{"compound": "Al5 Cu1 Ir1 Ti1", "space_group": "P3m1", "system": "+1% biaxial strain in the (0001) plane", "method": "PBEsol", "theoretical band gap [eV]": 0.00}
{"compound": "Pu2O2S", "space_group": "P-3m1", "system": "+1.6% uniaxial strain along [0001]", "method": "PBEsol", "lattice constant a [Å]": 3.795, "lattice constant c [Å]": 6.646, "density [g/cm³]": 11.06, "mean distance to the nearest neighbour [Å]": 2.398, "shortest distance from S to its first shell of neighbours [Å]": 2.853, "longest distance from S to its first shell of neighbours [Å]": 2.853, "experimental value": "unstrained Pu2O2S (Ce2O2S type, P-3m1): a = 3.93, c = 6.77 Å; unstrained Pu2O2S (P-3m1): density = 9.95 g/cm³ (X-ray)"}
{"compound": "LiAgAl2Sn2Se8", "space_group": "Imm2", "method": "HSE06", "theoretical smallest direct gap [eV]": 0.953}
{"compound": "C4 N5 S3", "space_group": "P-1", "method": "r2SCAN+D3(BJ)", "longest distance from N to its first shell of neighbours [Å]": 1.627}
{"compound": "RbRuF6", "space_group": "R-3m", "method": "PBEsol", "energy of formation [eV per atom]": -2.15}
{"compound": "MgBe2S3", "space_group": "Cc", "method": "WC", "theoretical band gap [eV]": 2.97}
{"compound": "ordered Ac2Si0.5Ge0.5I2", "space_group": "P2/m", "method": "rev-vdW-DF2", "shortest distance from Ac to its first shell of neighbours [Å]": 3.177, "longest distance from Ac to its first shell of neighbours [Å]": 3.413}
{"compound": "WTiS2Se2", "space_group": "P3m1", "method": "mBEEF", "density of states within about 0.2 eV of the Fermi level [states/eV per atom]": 0.255}
{"compound": "S4 Se2 Sn2 Zr1", "space_group": "Cm", "system": "+1.6% uniaxial strain along [010]", "method": "CAM-B3LYP", "theoretical band gap [eV]": 3.93}
{"compound": "Mg2HfGa", "space_group": "P4/mmm", "method": "HSE06", "elastic Debye temperature [K]": 351.1}
{"compound": "Ag3 B1 Ga2 O12 Zn6", "space_group": "I222", "system": "+0.75% biaxial strain in the (010) plane", "method": "CHGNet 0.3.0 (machine-learned potential)", "volume [Å³ per atom]": 12.4}
{"compound": "NiMoCl6", "space_group": "R-3", "method": "vdW-DF2", "net moment [μB per atom]": 0.00}
{"compound": "Ba2 O1 S1", "space_group": "C2/m", "system": "P2/m order with 25% unlike pairs", "method": "r2SCAN", "remark": "doubtful: a label or description may not fit the structure that was computed", "energy relative to the Pnnm order [meV/atom]": -22.62}
{"compound": "ordered Y3Sc0.5In0.5N4", "space_group": "P2/m", "system": "+1.6% uniaxial strain along [100], other dimensions held", "method": "r2SCAN", "mean distance to the nearest neighbour [Å]": 2.401, "shortest distance from Sc to its first shell of neighbours [Å]": 2.339, "longest distance from Sc to its first shell of neighbours [Å]": 2.386}
{"compound": "Mg1 O8 P2 Sn1", "space_group": "C2/m", "system": "-0.5% biaxial strain in the (010) plane", "method": "r2SCAN", "lattice constant a [Å]": 7.869, "lattice constant b [Å]": 5.273, "lattice constant c [Å]": 6.506, "density [g/cm³]": 4.097, "mean distance to the nearest neighbour [Å]": 1.603, "shortest distance from Mg to its first shell of neighbours [Å]": 1.955}
{"compound": "hexagonal Laves phase YOs2", "system": "+2.4% biaxial strain in the (0001) plane", "method": "r2SCAN+rVV10", "density of states within about 0.4 eV of the Fermi level [states/eV per atom]": 0.935}
{"compound": "Ag1 Cl6 Ni1 Rh1", "space_group": "P-31m", "system": "on the lattice of KNiRhCl6", "method": "r2SCAN+rVV10", "net moment [μB per atom]": 0.22}
{"compound": "Co7 Ni5", "space_group": "Pmm2", "method": "r2SCAN", "theoretical band gap [eV]": 0.00}
{"compound": "Pb4SbAsBr2", "space_group": "I-4m2", "system": "+1.5% biaxial strain in the (001) plane", "method": "PBEsol", "energy relative to the unstrained cell [meV/atom]": 4.177, "mean in-plane stress, positive in tension [GPa]": 1.471}
{"compound": "Y4Li4Se3STe4", "space_group": "Pm", "method": "PET-MAD-S 1.6 (machine-learned potential)", "volume [Å³ per atom]": 26.3}
{"compound": "Ti2CoNiSi2", "space_group": "R3m", "method": "HSE06", "theoretical band gap [eV]": 0.00}
{"compound": "Be2 C3", "space_group": "Pnnm", "method": "RPA@r2SCAN", "energy of formation [eV per atom]": 0.26}
{"compound": "C4H10O", "space_group": "P1", "system": "at 6 GPa", "method": "HSE06+D3(BJ)", "theoretical smallest direct gap [eV]": 8.249}
{"compound": "Ni3C", "space_group": "R-3c", "method": "PBEsol", "energy of formation [eV per atom]": 0.01, "experimental value": "Ni3C (hexagonal, R-3c): formation enthalpy = 36 kJ/mol (298 K)"}
{"compound": "Cl1 F3 K2 Pd1", "space_group": "Amm2", "method": "SevenNet-0 (machine-learned potential)", "shear modulus (Hill average) [GPa]": 9.64, "Young's modulus (Hill average) [GPa]": 24.69, "Poisson's ratio (Hill average)": 0.281, "longitudinal speed of sound in a polycrystal [km/s]": 3.180, "transverse speed of sound in a polycrystal [km/s]": 1.756, "elastic Debye temperature [K]": 211.1}
{"compound": "Mo3 S1 Se5", "space_group": "Cm", "method": "HSE06+D3(BJ)", "theoretical smallest direct gap [eV]": 1.942}
{"compound": "Co3 Ni1 Pt1", "space_group": "R3m", "system": "-0.75% uniaxial strain along [010]", "method": "HSEsol", "net moment [μB per atom]": 1.44}
{"compound": "calcium scandate", "space_group": "Fd-3m", "method": "LDA", "volume [Å³ per atom]": 12.8, "experimental value": "CaSc2O4 (Pnma): volume = 12.20 Å³/atom (diffraction)"}
{"compound": "carbon disulphide", "space_group": "Cmce", "system": "at 4 GPa", "method": "HSE06+D3(BJ)", "theoretical smallest direct gap [eV]": 3.034, "shear modulus (Hill average) [GPa]": 9.11, "Young's modulus (Hill average) [GPa]": 24.54, "Poisson's ratio (Hill average)": 0.346}
{"compound": "CuAu-ordered CuInS2", "space_group": "P-4m2", "system": "+0.8% biaxial strain in the (001) plane", "method": "rMS-RPBEl", "onset of strong absorption (10 per μm) [eV]": 1.665, "reflectance at 589 nm [%]": 24.28, "refractive index at 589 nm": 2.710, "extinction coefficient at 589 nm": 0.743, "refractive index at 193 nm": 1.855, "extinction coefficient at 193 nm": 1.653, "experimental value": "unstrained CuInS2 (chalcopyrite, I-42d): refractive index = 2.6"}
{"compound": "B1 Fe1 Pt2", "space_group": "Pnma", "method": "SOGGA", "remark": "doubtful: it includes the strain energy of another functional's geometry", "energy of formation [eV per atom]": -0.18}
{"compound": "Ba1 Ge2 O6 Zn1", "space_group": "R-3", "system": "on the lattice of SrZnGe2O6", "method": "mTASK", "theoretical smallest direct gap [eV]": 5.632}